[BEEF-vdW] Co2Hf3Zr2 (C2/m, #12): density of states within about 0.2 eV of the Fermi level = 1.122 states/eV per atom
[PET-OMat-S+D3(BJ) (machine-learned potential)] Al3B2In2P7 (R3m, #160): shear modulus (Hill average) = 43.05 GPa, Young's modulus (Hill average) = 111.6 GPa, elastic constant C11 = 139.0 GPa, elastic constant C12 = 60.12 GPa, elastic constant C13 = 56.08 GPa, elastic constant C33 = 209.3 GPa
[DFT-PBEsol] tetragonal SrSnO3 (I4/mcm), at 3 GPa: onset of strong absorption (10 per μm) = 3.647 eV, reflectance at 589 nm = 13.93 %, refractive index at 589 nm = 2.191, extinction coefficient at 589 nm = 0.000, refractive index at 193 nm = 2.578, extinction coefficient at 193 nm = 0.687
[DFT-PBEsol] Ni5Pt4 (I4/mmm, #139): density of states within about 0.2 eV of the Fermi level = 1.672 states/eV per atom, spin polarisation near the Fermi level = -50.96 %, largest spin moment on one atom = 0.731 μB
[DFT (r2SCAN)] SeSn3Te2 (P-3m1, #164), +1% uniaxial strain along [0001]: lowest optical phonon at the zone centre (negative if imaginary) = -65.36 cm⁻¹
[MS2] LaInS2 (R-3m), at 1 GPa: calculated smallest direct gap = 2.106 eV
[DFT (r2SCAN)] ZnSnSe (R3m) (remark: doubtful: it relaxed to a cell whose proportions differ from the given one's by over 8%): hole mass (harmonic mean over directions) = 0.738 m_e
[DFT-PBEsol] O4SiU (I41/amd, #141) (remark: doubtful): density of states within about 0.4 eV of the Fermi level = 0.954 states/eV per atom, spin polarisation near the Fermi level = 99.15 %
[DFT-PBEsol] ZrNi4Au4 (I4/mmm): formation energy = -0.14 eV per atom
[hybrid DFT (HSE06)] SrPbLa2CoTe2O12 (R3): formation energy = -2.07 eV per atom
[DFT (r2SCAN)] GeHf2Si2 (P4/mbm, #127): density of states within about 0.2 eV of the Fermi level = 0.643 states/eV per atom
[r2SCAN+D4] C14H8ClNO2 (P212121, #19), at 1.5 GPa: calculated smallest direct gap = 1.937 eV
[DFT-PBEsol] Cs3NbO2S2 (Imm2, #44): density = 3.469 g/cm³, mean distance to the nearest neighbour = 2.406 Å, lattice constant a = 6.612 Å, lattice constant b = 10.85 Å, lattice constant c = 7.844 Å, mean distance from the Nb site to its 2 nearest neighbours = 1.791 Å
[DFT (LDA)] Al4CoCu4Ni (Cm, #8), at 1.5 GPa: density of states within about 0.2 eV of the Fermi level = 0.515 states/eV per atom
[DFT (r2SCAN)] Cu2O6PbSr3 (P1, #1), C2 order (remark: doubtful): magnetic moment = 0.00 μB per atom
[hybrid DFT (HSE06)] CSi (P21/m, #11), at 2.5 GPa: density of states within about 0.2 eV of the Fermi level = 0.119 states/eV per atom
[hybrid DFT (HSE06)] Al3FeRh2 (P4/mmm, #123): lowest optical phonon at the zone centre (negative if imaginary) = 128.1 cm⁻¹
[MACE-MPA-0 (machine-learned potential)] Cd2Pb3S3Se2 (R-3m, #166): volume = 25.6 Å³ per atom
[MACE-MPA-0 (machine-learned potential)] LiMgAu8Zn2Ga4 (I4/mmm) (remark: without LO-TO splitting): highest zone-center phonon = 305 cm⁻¹
[DFT-PBEsol] CuO7P2Zn (C2/m, #12) (remark: not the ground state): density of states within about 0.4 eV of the Fermi level = 0.189 states/eV per atom, spin polarisation near the Fermi level = -38.62 %, largest spin moment on one atom = 0.644 μB, energy relative to the C2 order = 1.894 meV/atom
[DFT (r2SCAN)] Ga2In2P3Sb (Cm, #8): density = 4.832 g/cm³, mean distance to the nearest neighbour = 2.479 Å, lattice constant a = 13.81 Å, lattice constant b = 4.121 Å, lattice constant c = 7.156 Å, β of the conventional cell = 99.93 °
[hybrid DFT (HSE06)] CsCl-type CaSe: volume = 24.1 Å³ per atom
[DFT (LDA)] Al3Nb4 (I4/mmm, #139): density of states within about 0.2 eV of the Fermi level = 0.966 states/eV per atom
[rVV10] C5H5BrClN (Pca21), at 2 GPa: volume = 11.2 Å³ per atom; vs measured: C5H5BrClN (Pca21) at ambient pressure: volume 12.89 Å³/atom (297 K, diffraction)